| compound | symmetry | system | observed | functional | remark | result |
|---|---|---|---|---|---|---|
| triclinic BaVO3 | P1, no. 1 | - | - | PBE+U | - | largest local spin magnetic moment μ_spin 1.810 μ_B |
| Ba2Mn3F10 | C2/m | - | - | r²SCAN | - | largest local spin magnetic moment μ_spin 4.610 μ_B |
| rhombohedral CoSiO3 | R-3, no. 148 | - | - | r²SCAN | - | largest local spin magnetic moment μ_spin 2.680 μ_B |
| cubic Mo3Co2C | P4_132, no. 213 | - | - | GGA-PBE | - | largest local spin magnetic moment μ_spin 1.140 μ_B |
| Ta3MnRu4C2 | P4/mbm | - | - | GGA-PBE | - | largest local spin magnetic moment μ_spin 0.000 μ_B |
| TiBr3 | - | 2D form, uniaxial ε = +0.75% along the shortest lattice translation | - | r²SCAN | - | largest local spin magnetic moment μ_spin 0.872 μ_B |
| triclinic Mn4Al11 | P-1, no. 2 | biaxial ε∥ = +3.6%, (100) plane | - | DFT-LDA | doubtful | largest local spin magnetic moment μ_spin 2.235 μ_B |
| monoclinic Na4Tl2Cr2O7 | P2/c, no. 13 | - | - | r²SCAN | - | largest local spin magnetic moment μ_spin 1.860 μ_B |
| Cu2MnBr6 | - | 2D form, strained +0.75% along both in-plane axes | - | DFT-LDA | - | largest local spin magnetic moment μ_spin 3.218 μ_B |
| monoclinic CoNiO2 | P2/m, no. 10 | - | - | GGA-PBE | - | largest local spin magnetic moment μ_spin 2.404 μ_B |
| β-MnO2 | - | - | ordered moment = 2.34 μB (for Mn) | SCAN | - | largest local spin magnetic moment μ_spin 2.589 μ_B |
| orthorhombic Cr2OTeI2 | Pmm2, no. 25 | - | - | HSE | - | largest local spin magnetic moment μ_spin 3.461 μ_B |
| orthorhombic HfNiAs | Pnma, no. 62 | - | - | GGA-PBE | - | largest local spin magnetic moment μ_spin 0.000 μ_B |
| trigonal MgCoO2 | P3m1, no. 156 | - | - | GGA-PBEsol | not the ground state | largest local spin magnetic moment μ_spin 2.489 μ_B |
| NbZrCrN3 | I4mm | -1% biaxial strain in the (001) plane | - | GGA-PBE | doubtful: differences from other cells or methods may come from unequal k-meshes, smearings or other settings | largest local spin magnetic moment μ_spin 2.127 μ_B |
| rhombohedral MnCoC2O6 | R-3, no. 148 | biaxial ε∥ = -2.25%, (0001) plane | - | GGA-PBE | - | largest local spin magnetic moment μ_spin 4.451 μ_B; strain energy per atom 8.165 meV atom⁻¹; mean in-plane stress (negative in compression) -5.472 GPa |
| VRuGe | Ima2 | - | - | GGA-PBE | - | largest local spin magnetic moment μ_spin 1.330 μ_B |
| Rb4MnCo3F12 | Cmmm | - | - | r²SCAN | - | largest local spin magnetic moment μ_spin 4.610 μ_B |
| perovskite RbMnF3 | Pm-3m | -3% biaxial strain in the (001) plane | - | GGA-PBEsol | - | largest local spin magnetic moment μ_spin 4.357 μ_B; mean in-plane stress (negative in compression) -4.665 GPa |
| monoclinic TaTiV2O8 | Cm, no. 8 | - | - | PBEsol0 | - | largest local spin magnetic moment μ_spin 1.342 μ_B |
| cubic Ca2GdBiO6 | Fm-3m, no. 225 | - | - | PBE+U | - | largest local spin magnetic moment μ_spin 6.830 μ_B |
| cubic perovskite KMnF3 | Pm-3m, no. 221 | - | ordered moment = 5.1 μB (perovskite, for Mn, neutron diffraction) | GGA-PBEsol | - | largest local spin magnetic moment μ_spin 4.367 μ_B |
| tetragonal Ba3ZrOsO7 | I4mm, no. 107 | cell parameters taken from Sr3ZrOsO7 | - | HSE | doubtful: the run may have ended in a false, metastable or unconverged electronic or spin state | largest local spin magnetic moment μ_spin 0.453 μ_B |
| monoclinic LiCr2Te2O10 | C2/m, no. 12 | - | - | r²SCAN | - | largest local spin magnetic moment μ_spin 2.600 μ_B |